| Crystal | Space group | Case | Functional | Result | measured |
|---|---|---|---|---|---|
| wurtzite-derived Zn₂PN₃ | - | - | HSE06 with spin-orbit coupling | conduction-band-edge spin splitting calculated with HSE06 0.000 meV; HSE06+SOC band gap 4.06 eV; VBM spin splitting (HSE06) 2 meV; HSE06 linear spin-splitting constant α_CBM 0.00 eV Å; difference between the minimum direct gap and the fundamental gap (HSE06+SOC) 0.79 eV; valley splitting at the valence band maximum (HSE06) 2 meV | band gap 4.2 eV (powder, N K-edge X-ray emission and absorption spectroscopy) |
| Cu₃Mo₂O₁₀H₂ | P1̄ | - | r²SCAN | E(first peak) − E(first inflection) 1.4 eV | - |
| CaHg2Se2S | Cmc21 | - | DD-r2SCANH with spin-orbit coupling | theoretical E_gap 1.65 eV | - |
| spinel cobalt ferrite | Fd3̄m | start: r²SCAN+U | spin-polarised G0W0@r2SCAN+U | G0W0 quasiparticle energy of the lowest unoccupied d level measured from E_C (r2SCAN+U start) 0.00 eV | - |
| SnAg₂Ba₂ | Immm | - | r²SCAN | formation energy from the elements -0.49 eV per atom | - |
| PdIrB | Fdd2 | - | r2SCAN with spin-orbit coupling | r2SCAN mean spin splitting at E_F 78 meV | - |
| Sn₂Mg₂AsP₃ | C2 | - | DD-r2SCANH with spin-orbit coupling | theoretical E_gap 2.08 eV | - |
| Ir₇Gd₃B₂ | R3̄m | - | r²SCAN | net magnetization 1.79 μB/atom | - |